DFT results

MS-B86bl predicts that Cd3STe2 [P-3m1] has a density of states within about 0.2 eV of the Fermi energy of 0.289 states/eV per atom.
DFT (r2SCAN) predicts that delta-Al3Ni2 (uniaxially strained by -3% along [11-20], zero transverse strain) has a density of states within about 0.2 eV of the Fermi energy of 0.231 states/eV per atom, a strain-induced change in total energy of 10.76 meV atom⁻¹ and a uniaxial normal stress (compression negative) of -8.744 GPa.
DFT (r2SCAN) gives PbGe [Imm2] a density of states within about 0.2 eV of the Fermi energy of 0.137 states/eV per atom.
hybrid DFT (HSE06) gives TaCrN [P4/nmm] (lattice fixed to that of ZrCrN) a density of states within about 0.2 eV of the Fermi energy of 0.325 states/eV per atom.
hybrid DFT (HSE06) predicts that InBSb2 [P-4m2] (under uniaxial strain of -1.6% in the [001] direction) has a density of states within about 0.2 eV of the Fermi energy of 0.025 states/eV per atom.
PBEsol+D3(BJ) gives AgCdSbO4 [I-4] (lattice fixed to that of AgZnSbO4) a density of states within about 0.2 eV of the Fermi energy of 0.309 states/eV per atom.
MS-PBEl gives Re5Ga [Cmmm] a density of states within about 0.2 eV of the Fermi energy of 0.952 states/eV per atom.
DFT (r2SCAN) predicts that CaLaS2 [R-3m] (lattice fixed to that of CaYS2) has a density of states within about 0.2 eV of the Fermi energy of 0.344 states/eV per atom, a mean carrier speed at the Fermi energy of 6.229 10⁵ m/s, a Drude ħω_p (rms average over x, y and z) of 4.419 eV, an unscreened plasma energy in the basal plane of 4.655 eV, an intraband plasma energy for polarisation parallel to the c axis of 3.903 eV and a mean ρ0 × λ over crystal directions of 17.61 10⁻¹⁶ Ω m².
AM05 predicts that HfIrCu [Cmcm] (-0.8% biaxial strain parallel to (010)) has a density of states within about 0.2 eV of the Fermi energy of 0.555 states/eV per atom, a strain-induced change in total energy of 2.004 meV atom⁻¹ and a mean in-plane stress (negative in compression) of -2.437 GPa.
DFT-PBEsol predicts that Ir2Si [Fm-3m] has a density of states within about 0.2 eV of the Fermi energy of 0.822 states/eV per atom, a mean carrier speed at the Fermi energy of 6.599 10⁵ m/s, a Hill shear modulus of 73.55 GPa, an aggregate Young's modulus Y (VRH) of 202.7 GPa, a Poisson's ratio (Hill) of 0.378 and an isotropic aggregate VP of 4.892 km/s.
hybrid DFT (HSE06) gives TaWN2 [Pmc2_1] a density of states within about 0.2 eV of the Fermi energy of 0.475 states/eV per atom.
DFT (r2SCAN) predicts that VCrIr3Fe3 [P-6m2] (remark: doubtful) has a density of states within about 0.2 eV of the Fermi energy of 0.845 states/eV per atom.
r2SCAN+SOC gives SrCa2Ag [P4mm] a density of states within about 0.2 eV of the Fermi energy of 0.930 states/eV per atom and a mean carrier speed at the Fermi energy of 3.688 10⁵ m/s.
PBEsol+SOC gives EuVNiAs2 [I-4m2] a density of states within about 0.2 eV of the Fermi energy of 0.941 states/eV per atom, a maximum site-projected spin moment of 6.506 Bohr magnetons and a largest absolute orbital contribution to an atom's magnetic moment of 0.289 Bohr magnetons.
DFT (LDA) predicts that Ca2Mg3Ag [R-3m] (remark: doubtful) has a density of states within about 0.2 eV of the Fermi energy of 0.686 states/eV per atom.
hybrid DFT (HSE06) predicts that ordered Ta0.5Nb0.5W2 [P-3m1] has a density of states within about 0.2 eV of the Fermi energy of 0.391 states/eV per atom.
r2SCAN+SOC predicts that La3YO [Pm-3m] (pressure: 1 GPa) has a density of states within about 0.2 eV of the Fermi energy of 0.778 states/eV per atom.
Measurements on unstrained NbCo2Al (Fm-3m) find an ordered moment of 0.67 μB (for Co). rSCAN predicts that Heusler NbCo2Al [Fm-3m] (+1.6% biaxial strain in the (001) plane) has a density of states within about 0.2 eV of the Fermi energy of 0.215 states/eV per atom, a mean carrier speed at the Fermi energy of 4.405 10⁵ m/s, a spin polarization P close to the Fermi level of 99.96 % and a maximum site-projected spin moment of 1.182 Bohr magnetons.
vdW-DF-cx gives IrPt2Al2 [P-3m1] a density of states within about 0.2 eV of the Fermi energy of 0.249 states/eV per atom, a Hill shear modulus of 73.95 GPa, an aggregate Young's modulus Y (VRH) of 195.9 GPa, a stiffness matrix element C11 of 296.8 GPa, a stiffness matrix element C12 of 143.5 GPa and a stiffness matrix element C13 of 125.3 GPa.
DFT (r2SCAN) predicts that NbW4Mo [C2/m] (under uniaxial strain of +3% in the [010] direction) has a density of states within about 0.2 eV of the Fermi energy of 0.372 states/eV per atom, a strain-induced change in total energy of 14.48 meV atom⁻¹ and a uniaxial normal stress (compression negative) of 9.411 GPa.
DFT-PBEsol predicts that Pd2AgAl [P4/mmm] has a density of states within about 0.2 eV of the Fermi energy of 0.285 states/eV per atom, a mean carrier speed at the Fermi energy of 8.629 10⁵ m/s, a Hill shear modulus of 55.65 GPa, an aggregate Young's modulus Y (VRH) of 149.5 GPa, a stiffness matrix element C11 of 227.9 GPa and a stiffness matrix element C12 of 109.5 GPa.
hybrid DFT (HSE06) gives GeTe2 [I4/mmm] (remark: doubtful) a density of states within about 0.2 eV of the Fermi energy of 0.307 states/eV per atom.
r2SCAN+SOC gives Ba2Au3 [R-3m] a density of states within about 0.2 eV of the Fermi energy of 0.537 states/eV per atom.
DFT (r2SCAN) gives rutile-type IrO2 (under uniaxial strain of +1.5% in the [001] direction) a density of states within about 0.2 eV of the Fermi energy of 0.474 states/eV per atom, a Drude ħω_p (rms average over x, y and z) of 3.886 eV, an unscreened plasma energy in the basal plane of 4.183 eV, an intraband plasma energy for polarisation parallel to the c axis of 3.211 eV, a mean ρ0 × λ over crystal directions of 12.04 10⁻¹⁶ Ω m² and a resistivity–mean free path product in the basal plane of 10.82 10⁻¹⁶ Ω m².